Simulation summary

- (11$\bar{2}$0)-oriented ordered K$_{0.5}$Na$_{0.5}$CuTe surface (space group No. 164), 8.8 Å thick: HISS calculated minimum direct band gap 2.834 eV
- (100)-oriented ordered In$_{0.8}$Al$_{0.2}$P surface (space group No. 119), 6.1 Å thick: HSE06 calculated minimum direct band gap 1.504 eV [measured: In0.8Al0.2P (P63mc): band gap 1.8 eV (nanostructure, 300 K, broad cathodoluminescence peak assigned to the shell)]